tetragonal CsAuCl3 perovskite [I4/mmm]
functional: MACE-MPA-0 (machine-learned potential)
mean atomic volume: 33 Å³/atom
lab value: volume = 30.49 Å³/atom (diffraction)

Y2ScNb [Pmm2]
functional: WC
DOS within ~0.2 eV of EF: 1.184 states/eV per atom
mean carrier speed at the Fermi energy: 2.384 10⁵ m/s

water (H2O) [P42nm], under uniaxial strain of +1.2% in the [001] direction
functional: r2SCAN+D3(BJ)
orientationally averaged effective hole mass (harmonic average): 2.288 m_e
ΔE vs. the undeformed cell: 0.016 meV atom⁻¹
uniaxial tensile stress (negative in compression): 0.290 GPa

FeCoB2 [Amm2]
functional: DFT (PBE)
unit-cell edge length a: 3.002 angstrom
b-axis length: 2.869 angstrom
cell parameter along the c axis: 7.310 angstrom
ρ_calc: 7.194 g cm⁻³
average nearest-neighbor distance ⟨dNN⟩: 1.967 angstrom
min. B–1NN distance: 1.836 angstrom

Co2FeCd [Fm-3m]
functional: LDA (VWN)
net spin moment: 1.3 μ_B/atom

HfZrSe4, free-standing 2D crystal, uniaxial strain of +1.2% in the sheet plane, transverse to the shortest primitive vector
functional: DFT (PBEsol)
conduction band minimum below the vacuum level: 5.1 eV

hafnium diselenide (HfSe2), free-standing 2D crystal, uniaxial strain of +0.8% in the sheet plane, transverse to the shortest primitive vector
functional: DFT (PBE)
conduction band minimum below the vacuum level: 5.1 eV

Na4Br3Cl [Pm-3m], at 1 GPa
functional: DFT-LDA
conduction-band effective mass: 0.31 m_e

corundum-type indium oxide [R-3c], (0001) plane strained biaxially by +2.4%
functional: HSE06@PBE
computed band gap: 2.1 eV
lab value: unstrained In2O3 (corundum type, R-3c): band gap = 3.0 eV (approximate)

H2CdO2 [Cm]
functional: DFT (PBEsol)
mean atomic volume: 10 Å³/atom
lab value: volume = 9.85 Å³/atom (diffraction)

SnGe9Si6 [P3m1], (0001) plane strained biaxially by -1.2%
functional: DFT (PBE)
ΔE vs. the undeformed cell: 3.182 meV atom⁻¹
half-trace of the in-plane stress tensor (compression negative): -1.833 GPa

InAlAsSb [Pmm2], (100) plane strained biaxially by +0.75%
functional: DFT (PBE)
lowest optical-branch frequency at the BZ center (negative for an imaginary mode): 57.16 1/cm